Computed values

Q: What does DFT (PBEsol) give for FeCo3Al2 (space group P4/mmm, tetragonal)?
A: The maximum local spin moment is 2.811 Bohr magnetons.

Q: What does optPBE-vdW give for γ-Ni2SiO4?
A: The maximum local spin moment is 1.569 Bohr magnetons.
Measurements on Ni2SiO4 (Pnma) find an ordered moment of 2.08 μB (for Ni, the larger of two sites' moments, at 2 K, by neutron diffraction, on a powder).

Task: estimate the DFT (PBEsol) result for a substitutional Ru impurity at the Ge site in CaIrO3-type MgGeO3 (1 out of 6) (remark: doubtful: differences from other cells or methods may come from unequal k-meshes, smearings or other settings).
Answer: maximum local spin moment 1.138 Bohr magnetons

Q: What does DFT (PBEsol) give for MnSe2O5 (space group C2/c)?
A: The maximum local spin moment is 4.230 Bohr magnetons.

Task: estimate the r²SCAN+D4 result for a substitutional As impurity at the O site (next to 6 Sr) in ordered Ba0.25Sr0.75O (space group Pm-3m, cubic) (1 out of 16) (remark: doubtful: differences from other cells or methods may come from unequal k-meshes, smearings or other settings).
Answer: maximum local spin moment 0.512 Bohr magnetons

Task: estimate the sX-LDA result for CsTiTe2 (space group C2/c).
Answer: maximum local spin moment 1.122 Bohr magnetons

Task: estimate the HSE06 hybrid DFT result for Na2ZnFeF6 (space group Amm2, orthorhombic).
Answer: maximum local spin moment 3.728 Bohr magnetons

Task: estimate the DFT (PBEsol) result for Cl substituting for S (4-fold site) in BaCo2S3 (space group Cmcm) (1 in 12).
Answer: maximum local spin moment 1.295 Bohr magnetons

Q: What does HSE06 hybrid DFT give for a Fe5Co3Pd2(101) slab (space group P4/mmm, tetragonal) (10.8 Å thick film) (remark: doubtful: the result may have an error that comes from the set-up or the analysis)?
A: The maximum local spin moment is 3.444 Bohr magnetons.

Task: estimate the r2SCAN meta-GGA result for an isolated sheet of MnTeMoO6.
Answer: maximum local spin moment 4.351 Bohr magnetons

Task: estimate the DFT (PBEsol) result for wolframite-type NiMoO4 (space group P2/c) (remark: not the ground state).
Answer: maximum local spin moment 1.476 Bohr magnetons
As measured, NiMoO4 (C2/m) has an ordered moment of 1.45 μB (for Ni, 1.5 K, neutron powder diffraction).

Task: estimate the BEEF-vdW result for a Fr2MoOCl5(100) slab (space group I4mm, tetragonal) (3.6 Å thick film).
Answer: maximum local spin moment 0.835 Bohr magnetons

Q: What does r2SCAN meta-GGA give for MgTl2MnF6 (space group Fm-3m, cubic)?
A: The maximum local spin moment is 4.453 Bohr magnetons.

Task: estimate the HSE06 hybrid DFT result for a CuNiO2(100) slab (space group C2/m, monoclinic) (4.8 Å thick film) (remark: doubtful).
Answer: maximum local spin moment 1.649 Bohr magnetons

Task: estimate the DFT (PBEsol) result for KMoPO5Cl (space group P4/nmm) (remark: doubtful: the result may have an error that comes from the set-up or the analysis).
Answer: maximum local spin moment 0.463 Bohr magnetons
When KMoPO5Cl (C2/m) is measured, the ordered moment is 0.54 μB (for Mo, 1.5 K, neutron powder diffraction).

Q: What does r²SCAN+rVV10 give for the (100) surface of InMnF3 (space group C2/m) (10.8 Å film) (remark: not the ground state)?
A: The maximum local spin moment is 4.359 Bohr magnetons.